DFT results

Li2TaNbO6 [R3], -2.25% uniaxial strain along [0001] / HSE06@PBE / theoretical smallest direct gap: 5.564 eV
rhombohedral InBi$_2$FeO$_6$ (indium bismuth iron oxide) [R3] / PET-OMat-S (machine-learned potential) / volume: 13.9 Å³ per atom
monoclinic HfZrCl$_8$ (hafnium zirconium chloride) [P2] / optB88-vdW (remark: doubtful) / hole mass (harmonic mean over directions): 1.797 m_e
cubic Y$_4$Sb$_2$Se$_3$ [P$\bar{4}$3m] / HSE06 / theoretical smallest direct gap: 0.537 eV
L12 Ni$_3$Ge [Pm$\bar{3}$m] / PW91 (remark: doubtful) / density of states within about 0.2 eV of the Fermi level: 0.474 states/eV per atom
orthorhombic SrHgPBr [Pmm2], [010] axis strained uniaxially by +1% / revPBE+D3(BJ) / volume: 28.7 Å³ per atom
SrCaTiZrO6 [F-43m] / PBE (remark: doubtful: it includes the strain energy of another functional's geometry) / formation energy: -3.14 eV per atom
Cs₂PdI₆ [I4/mmm, #139], +1% biaxial strain in (001), no Poisson relaxation / r²SCAN / mean electron effective mass: 0.15 electron masses
cubic RbCdCl3 [Pm-3m], on the lattice of CsCdCl3 / r²SCAN0 / theoretical band gap: 4.30 eV
AlBAs$_2$, nanosheet, lattice fixed to that of AlBP$_2$ / PBEsol / ionization potential: 4.88 eV
W2PtNi [Pmmm] / PBE / lattice constant a: 2.702 Å / lattice constant b: 3.993 Å / lattice constant c: 5.411 Å / density: 17.68 g/cm³ / mean distance to the nearest neighbour: 2.631 Å / shortest distance from Ni to its first shell of neighbours: 2.702 Å
cubic Li-Cd compound Li$_3$Cd [Fm$\bar{3}$m], under uniaxial strain of +1.5% in the [111] direction, other dimensions fixed / PET-OMAD-S (machine-learned potential) / energy relative to the unstrained cell: 0.576 meV/atom / uniaxial stress, positive in tension: 0.700 GPa
HfO2 [Pca21] / PET-OMAD-S (machine-learned potential) / volume: 10.9 Å³ per atom [experimental value: HfO2 (P21/c): volume 11.53 Å³/atom (diffraction)]
3R-MoSe$_2$ [R3m], -0.75% biaxial strain parallel to (0001) / r²SCAN0 / theoretical band gap: 2.00 eV [experimental value: MoSe2 (R3m): optical gap 1.54 eV (nanostructure, 1 layer, photoluminescence)]
GaAlN2 [R3m] / r²SCAN+rVV10 (remark: doubtful: it includes the strain energy of another functional's geometry) / formation energy: -1.22 eV per atom
rhombohedral Li$_8$HfO$_6$ (lithium hafnium oxide) [R$\bar{3}$], +1.2% biaxial strain parallel to (11$\bar{2}$0) / PET-OMAD-S+D3(BJ) (machine-learned potential) / energy relative to the unstrained cell: 1.569 meV/atom / mean in-plane stress, positive in tension: 2.465 GPa